Calculated properties

PET-OMat-S (machine-learned potential) run on FeNiBP (space group Pm), at a pressure of 6 GPa finished: atomic volume = 9 Å³ per atom
PBE run on C14 HfFe₂ (space group P6₃/mmc), uniaxial strain ∥ [0001]: +1.5% finished: unit cell dimension a = 4.920 angstrom, cell length c = 8.141 angstrom, D_calc = 11.29 g/cm^3, mean nearest-neighbour distance = 2.596 angstrom, minimum distance from Fe to its nearest neighbors = 2.437 angstrom, maximum distance from Fe to its first-shell neighbors = 2.489 angstrom [lab value: unstrained HfFe2 (MgZn2 type (C14), P63/mmc): a = 4.978, c = 8.137 Å]
LDA run on Ga₂SeS (space group P6̄m2) (remark: without LO-TO splitting) finished: maximum zone-center phonon frequency (no LO-TO splitting) = 356 1/cm [lab value: GaSe0.5S0.5 (alloy, layered hexagonal, P63/mmc): highest zone-centre phonon = 340 cm⁻¹ (Raman spectroscopy)]
MACE-MPA-0 (machine-learned potential) run on CdZn4S4Se (space group R3m) finished: bulk modulus B_0 = 61 GPa
SevenNet-0+D3(BJ) (machine-learned potential) run on lithium indate (space group P4/nmm), +1.5% isotropic strain within the (001) plane finished: atomic volume = 12 Å³ per atom
PBE run on Hf₃ZrO₈ (space group P1), (001) plane strained biaxially by +1.5%, remaining dimensions unchanged finished: hole effective mass (harmonic mean over directions) = 1.836 mₑ, ΔE vs. the undeformed cell = 7.557 meV per atom, mean in-plane normal stress in the tension-positive convention = 7.378 GPa
LDA run on LiCuH₂ (space group P6₃/mmc) (remark: doubtful: it includes the strain energy of another functional's geometry) finished: ΔH_f = -0.1 eV atom⁻¹
rSCAN run on V₃Te₄ (space group P6₃/m) (remark: doubtful: it includes the strain energy of another functional's geometry) finished: ΔH_f = -0.3 eV atom⁻¹
HSE06 run on zinc-blende indium monophosphide finished: computed bandgap = 1.0 eV [lab value: band gap = 1.29 eV (zincblende, 300 K)]
PBE run on TaIrO₄ (space group P2₁/c), in the unit cell of TaNbO₄ finished: computed smallest direct gap = 0.487 eV
r2SCAN run on Ga₆P₂AsSb₃ (space group Pmm2) finished: transverse wave speed c_T in a polycrystalline solid = 2.856 km s⁻¹, Debye temperature from elastic wave velocities = 323.4 K
PBEsol run on Ti₂CoCu (space group P4/mmm), -0.5% isotropic strain within the (100) plane (remark: doubtful) finished: largest single-site spin moment (m_max) = 0.385 μ_B
rev-vdW-DF2 run on KLaRu₂O₆ (space group Amm2), +4.5% isotropic strain within the (001) plane finished: ΔE vs. the undeformed cell = 49.95 meV per atom, mean in-plane normal stress in the tension-positive convention = 13.71 GPa
SevenNet-0 (machine-learned potential) run on MoSeTe, 2D sheet, in-plane strain: +2%, biaxial finished: lowest zone-center optical phonon frequency (negative if imaginary) = 91.44 1/cm
PET-MAD-S 1.6 (machine-learned potential) run on GeSi₇ (space group I4̄2m) finished: Voigt–Reuss–Hill shear modulus = 54.07 GPa, modulus of elasticity (Hill average) = 133.8 GPa, C11 = 137.6 GPa, C12 = 58.60 GPa, C13 = 58.39 GPa, C33 = 137.7 GPa
MACE-MPA-0 (machine-learned potential) run on Sr2RuSnO6 (space group I4/m), -1.2% uniaxial strain along [100] (remark: not the ground state) finished: ΔE vs. the undeformed cell = 0.890 meV per atom, longitudinal stress in uniaxial tension (+) or compression (−) = -1.810 GPa
PBEsol run on In₂Ga₃Al₃N₈ (space group Pm), ordered Pm structure with 67% unlike-atom pairs finished: ΔE relative to the Pm ordered structure (60% unlike pairs) = -0.344 meV per atom
SevenNet-l3i5 (machine-learned potential) run on Mg₃CdS₄ (space group P6̄m2) finished: ΔH_f = -1.2 eV atom⁻¹
PBEsol run on SrSi (space group Pnma) finished: atomic volume = 27 Å³ per atom [lab value: SrSi (Cmcm): volume = 27.64 Å³/atom (diffraction)]
PET-MAD-S 1.6 (machine-learned potential) run on LuAgSSe (space group I4₁md) finished: atomic volume = 22 Å³ per atom
rev-vdW-DF2 run on Ge2SbAlSe5 (space group P3m1), +0.8% biaxial strain in the (0001) plane finished: computed bandgap = 0.4 eV
rVV10 run on ScB₂N₃ (space group Amm2), in the unit cell of AlB₂N₃ finished: mean nearest-neighbour distance = 1.477 angstrom, average of the 3 shortest interatomic distances from the Sc site = 1.876 angstrom
PET-MAD-S 1.6 (machine-learned potential) run on Pt₄Pd (space group R3̄m) finished: lowest zone-center optical phonon frequency (negative if imaginary) = 29.86 1/cm
MACE-MPA-0 (machine-learned potential) run on HfTiGe₂ (space group Pmma) (remark: without LO-TO splitting) finished: maximum zone-center phonon frequency (no LO-TO splitting) = 225 1/cm